Task: estimate the DD-RSH-CAM result for the point defect Te_Ni in nickel monoxide (R-3m) (1 in 14).
Answer: computed widest DOS gap near the Fermi level EF 1.996 eV, M_tot per cell 2 Bohr magnetons and largest atomic spin magnetic moment 1.806 Bohr magnetons
In the lab, undoped NiO (R-3m) shows a band gap of 3.5 eV (4 K, optical reflectivity).

Task: estimate the DFT-PBEsol result for the (10-10) surface of Ni3Au2CuSn6 intermetallic (P-3m1) (7.0 Å film).
Answer: WF 4.25 eV

Q: What does r2SCAN+D3(BJ) give for the (001) surface of rock-salt sodium hydride (11.9 Å film) (remark: doubtful: it includes the strain energy of another functional's geometry)?
A: The surface energy γ is 0.36 J m⁻².

Task: estimate the r2SCAN+D3(BJ) result for a neutral Cu-on-Se antisite in MoCu3Se4 (P-43m) (32-atom cell).
Answer: N(E) within ~0.4 eV of EF 0.580 states/eV per atom

Q: What does DFT (r2SCAN) give for the neutral point defect V_As (site 3 of 7) in In7GaPAs7 (P1) (32-atom cell)?
A: The average displacement of first-nearest-neighbor atoms away from the defect site is -0.210 angstrom and the largest host-atom relaxation distance is 0.552 angstrom.

Q: What does r2SCAN+D3(BJ) give for scandium zirconium nitride (Sc3ZrN4) (Cmmm)?
A: The N(E) within ~0.4 eV of EF is 0.155 states/eV per atom.

Task: estimate the DFT (r2SCAN) result for Ti5VPd3 intermetallic (Fmm2).
Answer: mean atomic volume 15.6 Å3/atom

Q: What does r2SCAN+SOC give for the point defect Ta_Hf in CaHfIr intermetallic (P4/nmm) (1 in 8)?
A: The N(E) within ~0.4 eV of EF is 0.842 states/eV per atom.

Task: estimate the HSE06+D3(BJ) result for the neutral point defect V_S (site 3 of 6) in hafnium niobium platinum sulfide (HfNbPtS6) (P3m1) (36-atom cell, from the pure elements) (remark: doubtful: it includes the strain energy of another functional's geometry).
Answer: E_f 2.13 eV

Q: What does r2SCAN+D3(BJ)-ATM give for the neutral point defect Hf_Ta in hafnium tantalum carbide (Hf3Ta2C5) (C2/m) (30-atom cell, from the pure elements)?
A: The E_f is -0.75 eV.

Task: estimate the DFT-PBEsol result for the point defect B_C in Sc8C2N3 (C2/m) (1 in 4) (remark: doubtful: the average over energy may be far from the value at the Fermi level itself, and can even change the other way).
Answer: N(E) within ~0.4 eV of EF 0.640 states/eV per atom

Q: What does BLYP give for Sr6MgAg intermetallic (I4/mmm) (remark: doubtful: it includes the strain energy of another functional's geometry)?
A: The ΔHf is -0.14 eV atom⁻¹.